Simulation summary

- rhombohedral NaSbSe<sub>2</sub> (R-3m): MACE-MPA-0 (machine-learned potential) volume per atom 26.7 A^3/atom
- rhombohedral Rb<sub>4</sub>PI (R-3m): HSE06 hybrid DFT volume per atom 51.2 A^3/atom
- orthorhombic cobalt phosphoselenide (Pmn2<sub>1</sub>): DFT (PBEsol) volume per atom 14.4 A^3/atom
- rhombohedral CSbO<sub>3</sub> (R-3m): optPBE-vdW volume per atom 13.5 A^3/atom
- monoclinic CsC<sub>2</sub>O<sub>2</sub> (C2/m), -2.4% uniaxial strain along [010]: MS1 volume per atom 19.9 A^3/atom
- orthorhombic YRhIn<sub>2</sub> (Cmcm), +1.6% biaxial strain in the (100) plane: DFT-LDA volume per atom 20.7 A^3/atom
- trigonal Zr<sub>3</sub>TiBi<sub>2</sub>As<sub>2</sub> (P3m1): r2SCAN-L volume per atom 22.5 A^3/atom
- GaAl3P3Sb (Amm2): PET-OMat-S (machine-learned potential) volume per atom 22.9 A^3/atom
- monoclinic HfTi<sub>2</sub>Te<sub>3</sub>H<sub>6</sub> (Cm): DFT (PBEsol) volume per atom 12.2 A^3/atom
- MgTe (F-43m), +1% uniaxial strain along [110]: PET-OMAD-S (machine-learned potential) volume per atom 33.4 A^3/atom; vs experiment: unstrained MgTe (P63mc): volume = 32.42 Å³/atom (diffraction)
- monoclinic MgHg<sub>3</sub>S<sub>2</sub>Te<sub>2</sub> (Pm), +1.6% biaxial strain in the (001) plane: DFT (PBEsol) volume per atom 29.5 A^3/atom
- Heusler GdPd<sub>2</sub>In, -1% biaxial strain in the (001) plane: optB88-vdW+U volume per atom 19.9 A^3/atom; vs experiment: unstrained GdPd2In (Fm-3m): volume = 19.27 Å³/atom (diffraction)
- cubic YScAl<sub>4</sub> (F-43m): r2SCAN+D3(BJ) volume per atom 18.8 A^3/atom
- TaTiSi (Cmcm): DFT (PBEsol) volume per atom 15.5 A^3/atom
- monoclinic Cs<sub>2</sub>KInI<sub>4</sub> (P2/m): mBEEF volume per atom 52.8 A^3/atom
- monoclinic AuAlSSe (Pm): vdW-DF-cx volume per atom 22.7 A^3/atom
- tetragonal K<sub>2</sub>Mg<sub>2</sub>AsBi (P4mm): MN15 volume per atom 30.6 A^3/atom
- Cs2Te (Fm-3m): DFT (PBEsol) volume per atom 56.8 A^3/atom
- orthorhombic Y<sub>2</sub>HfN (Immm): r2SCAN meta-GGA volume per atom 22.1 A^3/atom
- monoclinic CsRb<sub>2</sub>InBr<sub>4</sub> (P2/m): vdW-DF-cx volume per atom 40.9 A^3/atom
- rhombohedral zirconium monophosphide (R3m): HSE06 hybrid DFT volume per atom 18.4 A^3/atom; vs experiment: ZrP (Fm-3m): volume = 18.30 Å³/atom (diffraction)
- rhombohedral TlScTe<sub>2</sub> (R3m): HISS volume per atom 31.9 A^3/atom
- monoclinic Cs<sub>2</sub>RbBr<sub>3</sub>F<sub>6</sub> (C2/m): DFT (PBEsol) volume per atom 29.5 A^3/atom
- tetragonal Ga<sub>4</sub>AsBi<sub>3</sub> (I-42m): DFT-LDA volume per atom 28.3 A^3/atom
- TiZrBi (I4/mmm): TM volume per atom 21.9 A^3/atom
- monoclinic Cu<sub>2</sub>B<sub>2</sub>STe<sub>2</sub>Se (C2): r2SCAN meta-GGA volume per atom 18.4 A^3/atom
- SrCu2In5 (C2/m): HSE03 volume per atom 23.4 A^3/atom
- triclinic GaClBr<sub>2</sub> (P1): PET-MAD-S 1.6+D3(BJ) (machine-learned potential) volume per atom 26.1 A^3/atom
- tetragonal aluminum monoxycarbide (I-42d), -2% uniaxial strain along [100]: DFT (PBEsol) volume per atom 11.2 A^3/atom
- monoclinic ZnHfS<sub>2</sub>O (Cc): PBEsol+U volume per atom 16.7 A^3/atom
- monoclinic Mg<sub>3</sub>Zn<sub>3</sub>GeO<sub>8</sub> (C2/m): DFT (PBEsol) volume per atom 10.1 A^3/atom
- monoclinic MgCdS<sub>2</sub> (Pc): PET-OMat-S+D3(BJ) (machine-learned potential) volume per atom 22.5 A^3/atom